Simulation summary

Measurements on TiCu (P4/nmm) find a = 3.108, c = 5.887 Å (γ, tetragonal). When gamma-TiCu (P4/nmm) is calculated with DFT-PBEsol, the a-axis length is 3.077 Å and the lattice parameter c is 5.8389 Å.
When wurtzite Al0.83Sc0.17N with Gd on 16.7% of the cation sites (stress-free, one quasi-random Al32Sc8Gd8N48 cell) is calculated with DFT-HSE06 (remark: not checked against measurements), the a-axis lattice parameter is 3.314 Å and the lattice constant c is 5.111 Å.
In the lab, RuGa (Pm-3m) shows a = 3.01 Å (CsCl type). When B2 RuGa is calculated with RPBE, the a-axis length is 3.048 Å.
We ran DFT-PBEsol on wurtzite ZnO with Ca on 41.7% of the cation sites (stress-free, one quasi-random Zn28Ca20O48 cell) (remark: not checked against measurements) and found that its a-axis lattice parameter is 3.480 Å and its lattice constant c is 5.191 Å.
When NaCl-type AlN with Dy substituting 4.17% of the cations (zero external stress, random alloy modelled by one Al$_{46}$Dy$_{2}$N$_{48}$ SQS) is calculated with r²SCAN+rVV10 (remark: not checked against measurements), the a-axis lattice parameter is 4.087 Å.
We ran DFT-r2SCAN on rock salt Ga0.75Sc0.25N with Y on 8.33% of the cation sites (stress-free, one quasi-random Ga32Sc12Y4N48 cell) (remark: not checked against measurements) and found that its a-axis lattice parameter is 4.380 Å.
We ran DFT (LDA) on wurtzite Ga0.75Sc0.25N with Lu on 8.33% of the cation sites (stress-free, one quasi-random Ga32Sc12Lu4N48 cell) (remark: not checked against measurements) and found that its a-axis lattice parameter is 3.287 Å and its lattice constant c is 5.145 Å.
Experiment gives CuGa2 (P4/mmm) a = 2.83, c = 5.839 Å (θ, tetragonal). We ran DFT-r2SCAN on theta-CuGa$_{2}$ and found that its a-axis length is 2.816 Å and its lattice parameter c is 5.742 Å.
When BaTiO$_{3}$ (#99) (tetragonal perovskite structure) is calculated with DFT-PBEsol (remark: in r2SCAN the structure is unstable, or nearly so, even before it's strained), the a-axis length is 3.956 Å and the lattice parameter c is 4.046 Å.
In the lab, CaNi2P2 (I4/mmm) shows a = 3.916, c = 9.363 Å. We ran DFT-r2SCAN on CaNi$_{2}$P$_{2}$ (#139) and found that its a-axis length is 3.8875 Å and its lattice parameter c is 9.3218 Å.
When wurtzite GaN with Zn on 4.17% of the cation sites and Si on 4.17% of the cation sites (stress-free, one quasi-random Ga44Zn2Si2N48 cell) is calculated with DFT-PBEsol (remark: not checked against measurements), the a-axis lattice parameter is 3.174 Å and the lattice constant c is 5.176 Å.
When the 8-formula-unit CaTiO$_{3}$ perovskite supercell with 6 Sn substituted for Ti (single quasirandom supercell with P21 symmetry at zero stress, pseudocubic axes a, b, c from shortest to longest) is calculated with r²SCAN+rVV10 (remark: not checked against measurements), the cell length a is 3.912 Å, the lattice parameter b is 3.914 Å, the lattice parameter c is 3.916 Å, the V/Z is 59.92 Å³, the average cation–anion–cation bond angle between linked octahedra is 147.9 deg and the maximum absolute deviation of the lattice angles α, β, γ from 90° is 1.6 deg.
When Zn and Si co-doped wurtzite Al$_{0.67}$Sc$_{0.33}$N (4.17% and 4.17% of cation sites, respectively) (zero external stress, random alloy modelled by one Al$_{28}$Sc$_{16}$Si$_{2}$Zn$_{2}$N$_{48}$ SQS) is calculated with r²SCAN+rVV10 (remark: not checked against measurements), the a-axis lattice parameter is 3.257 Å and the lattice constant c is 5.013 Å.
Experimentally, ScPd2Sn (Fm-3m) has a = 6.502 Å (polycrystal, powder X-ray diffraction). When Heusler ScPd2Sn (Fm-3m) is calculated with RPBE, the a-axis length is 6.650 Å.
We ran DFT-PBEsol on AlN with 8.33% cation-site Gd doping in the layered-hexagonal (h-BN-type) phase, layers held planar (on a wurtzite-phase (0001) template at 0% epitaxial strain, single quasirandom Al$_{44}$Gd$_{4}$N$_{48}$ supercell) (remark: not checked against measurements) and found that its a-axis lattice parameter is 3.176 Å and its lattice constant c is 4.541 Å.
We ran DFT (LDA) on zinc blende AlN co-doped with 25% Zn and 12.5% Ta on the cation sites (zero external stress, random alloy modelled by one Al$_{30}$Zn$_{12}$Ta$_{6}$N$_{48}$ SQS) (remark: not checked against measurements) and found that its a-axis lattice parameter is 4.443 Å.
Measurements on LaSi2 (I41/amd) find a = 4.28 Å (ThSi2 type). When α-ThSi2-type LaSi2 (I41/amd) is calculated with DFT-PBEsol, the a-axis length is 4.2625 Å and the lattice parameter c is 13.8692 Å.
We ran DFT-PBEsol on (Lu, Ta) co-doped anatase TiO$_{2}$ (1 Lu_Ti + 1 Ta_Ti in 8 f.u.) (most stable configuration found, fully relaxed cell, P2 symmetry, ideal anatase axes with a ≤ b) (remark: not checked against measurements) and found that its cell length a is 3.829 Å, its lattice parameter b is 3.829 Å, its lattice parameter c is 9.802 Å, its V/Z is 35.93 Å³ and its maximum absolute deviation of the lattice angles α, β, γ from 90° is 0.1 deg.
Experiment gives V3B2 (P4/mbm) a = 5.745, c = 3.032 Å (D5a, tetragonal). When V$_{3}$B$_{2}$ (#127) is calculated with DFT-r2SCAN, the a-axis length is 5.7008 Å and the lattice parameter c is 3.0054 Å.
We ran DFT-PBEsol on HfO$_{2}$ (Pca2₁) ((011) thin film under +1% biaxial strain) (remark: not checked against measurements) and found that its a-axis lattice parameter is 5.281 Å, its lattice constant b is 5.019 Å and its lattice constant c is 5.049 Å.
We ran DFT-HSE06 on polar orthorhombic (Pca21) ZrO$_{2}$ with Zn on 3.12% of the cation sites and Mo on 3.12% of the cation sites (zero external stress, random alloy modelled by one Zr$_{30}$ZnMoO$_{64}$ SQS) (remark: not checked against measurements) and found that its a-axis lattice parameter is 5.299 Å, its lattice constant b is 5.054 Å and its lattice constant c is 5.085 Å.
When Mg-Ta co-doped h-BN-like AlN (33.3% Mg, 16.7% Ta of cation sites), constrained to be planar (zero external stress, random alloy modelled by one Al$_{24}$Mg$_{16}$Ta$_{8}$N$_{48}$ SQS) is calculated with r²SCAN+rVV10 (remark: not checked against measurements), the a-axis lattice parameter is 3.448 Å and the lattice constant c is 4.237 Å.
We ran DFT-PBEsol on rock salt Ga0.75Sc0.25N with B on 8.33% of the cation sites (stress-free, one quasi-random Ga32Sc12B4N48 cell) (remark: not checked against measurements) and found that its a-axis lattice parameter is 4.349 Å.
When the anatase phase of TiO$_{2}$ ((100) film at -2% biaxial strain, space group Imma, the ideal anatase cell's axes) is calculated with r²SCAN+rVV10 (remark: not checked against measurements), the cell length a is 3.836 Å, the lattice parameter b is 3.699 Å, the lattice parameter c is 9.337 Å and the V/Z is 33.13 Å³.